TiNb₃CN₃ (R3m), (112̄0) slab, slab thickness = 6.2 Å by DFT-r2SCAN -> E_surf 2.66 J m⁻²
RuCoGa2 (Fm-3m), (110) surface, 6.2 Å film by HSE12s -> average DOS within approximately ±0.2 eV of the Fermi level 0.340 states/eV per atom, near-E_F spin polarization -1.04 %, largest local magnetic moment (spin contribution) 1.934 μB
Nb₅V (C2/m) by DFT-PBEsol -> cell parameter a 4.586 Å, b lattice parameter 13.61 Å, lattice constant c 3.233 Å, ρ_calc 8.486 g cm⁻³, mean nearest-neighbor separation 2.743 Å, β (conventional cell) 90.25 degrees
Y₃Sn₇ (Cmmm), (100) slab, slab thickness = 8.7 Å by DFT-PBEsol -> average DOS within approximately ±0.2 eV of the Fermi level 0.403 states/eV per atom
W₃Pt (Pm3̄n) by DFT-r2SCAN -> cell parameter a 5.014 Å, ρ_calc 19.67 g cm⁻³, mean nearest-neighbor separation 2.581 Å, mean interatomic distance between tungsten and its 14 nearest neighbouring atoms 2.913 Å
Tl₂O₂ClBr (Pmm2), nanosheet, thickness 1 layer by rVV10 -> ΔE_f -0.74 eV/atom
Al4Hf2ZrC6 (R3m), N substituting for C (site 2 of 6), 1 in 24 by DFT-PBEsol -> energy of substitution -3.40 eV
SrLa2AlO (P4/mmm), neutral Sr-on-Al antisite, 30-atom cell, from the pure elements by DFT-r2SCAN -> E_f 3.32 eV
MoBr₂Cl₂ (C2/m) by PBEsol+DMFT -> maximum dynamically screened moment of a d shell in the paramagnetic state 0.765 μB, largest equal-time local magnetic moment of any d shell 1.838 μB, quasiparticle mass enhancement 1.643
Fe₃Co₂Pt₄ (C2/m) by PET-OMat-S (machine-learned potential) -> mean atomic volume 12.8 Å³/atom
Mg₂Zr₂PdPt₃ (Imm2) by DFT-HSE06 -> calculated band-gap energy 0.00 eV
Hf3ZrSe5Te3 (P1), Ti substituting for Hf (next to 4 Se and 2 Te), 1 in 6 by rVV10 -> calculated ε(lowest unoccupied) − ε(highest occupied) 0.000 eV
PdF5 (C2/c), neutral F vacancy (site 2 of 3), 36-atom cell, Pd-rich by HSE06+D3(BJ) (remark: doubtful: it includes the strain energy of another functional's geometry) -> E_f -0.67 eV
TaCoNiSi₃ (R3m), Al dopant on a Si site (next to 3 Co and 1 Ni), on 1 of 12 sublattice sites by DFT-PBEsol -> average DOS within approximately ±0.4 eV of the Fermi level 0.234 states/eV per atom
Mg₃AuZn₈ (R3m), Ga dopant on a Zn site (site 2 of 4), with 3.12% gallium by DFT-HSE06 -> average DOS within approximately ±0.4 eV of the Fermi level 0.237 states/eV per atom
MgZn₄S₄Te (R3m), (112̄0) slab, slab thickness = 3.9 Å by r2SCAN+rVV10+SOC (remark: doubtful: it includes the strain energy of another functional's geometry) -> E_surf 0.44 J m⁻²
Cd₃S₂Te (P3m1), (112̄0) slab, slab thickness = 4.3 Å by DFT-HSE06 -> E_vac − E_VBM 6.31 eV
Ag2AuVS4 (I-42m), neutral Au vacancy, 32-atom cell, from the pure elements by MS0 (remark: doubtful: it includes the strain energy of another functional's geometry) -> E_f -0.17 eV
Ca₅InGa₂ (I4/mcm), Zn dopant on a Ga site, with 12.5% zinc by HSE12s -> average DOS within approximately ±0.4 eV of the Fermi level 0.612 states/eV per atom
GdPdBi, slab cut parallel to the (110) plane, roughly 12 Å in thickness, outermost Gd sites occupied by La by HSE12s -> largest local magnetic moment (spin contribution) 7.078 μB
Ti3NbC2N2 (R3m), P substituting for C (next to 6 Ti), 1 in 8 by r2SCAN+D3(BJ)-ATM+SOC -> average DOS within approximately ±0.4 eV of the Fermi level 0.361 states/eV per atom
thortveitite-type dicalcium diarsenate (C2/m), (110) slab, slab thickness = 5.5 Å by DFT-PBEsol (remark: doubtful: the cells may differ in a second way, such as a distortion that only some of them made, so their differences needn't come from the stated change) -> calculated minimum direct energy gap 3.675 eV
Li₂Al₂Se₃S (C2) by DFT-r2SCAN -> electron effective mass 0.41 m0
Ca2AuP (Cm) by DFT-r2SCAN -> calculated band-gap energy 0.53 eV
delafossite ScCuO2 (R-3m), (11-20) surface, 6.4 Å film by DFT-PBEsol -> calculated minimum direct energy gap 2.378 eV; vs observed: bulk ScCuO2 (3-layer polytype, R-3m): optical gap 3.88 eV (powder, UV-vis absorption spectra)
Sc2TiMnSi2 (P-4m2) by DFT-r2SCAN (remark: doubtful) -> average DOS within approximately ±0.2 eV of the Fermi level 0.565 states/eV per atom, near-E_F spin polarization -21.39 %, largest local magnetic moment (spin contribution) 3.181 μB
CoNiCu (P4/nmm) by SCAN+rVV10 (remark: doubtful: it includes the strain energy of another functional's geometry) -> ΔE_f 0.01 eV/atom
Sc2ZrCo3 (P-3m1) by DFT-PBEsol (remark: doubtful) -> average DOS within approximately ±0.4 eV of the Fermi level 0.605 states/eV per atom
InGa₂Te₃ (Cm) by r2SCAN+rVV10 -> mean atomic volume 32.2 Å³/atom
ZnGa₂S₂TeSe (P1) by DFT-r2SCAN -> K_0 46 GPa
Sr₂NiCuSb₂ (P6̄m2) by DFT (LDA) (remark: doubtful) -> average DOS within approximately ±0.4 eV of the Fermi level 0.450 states/eV per atom
HfNi₄Si₂ (P4₂/mnm), neutral antisite Hf on the Ni sublattice, 28-atom simulation cell, with respect to the elemental phases by DFT-HSE06 (remark: doubtful: it includes the strain energy of another functional's geometry) -> E_f 0.64 eV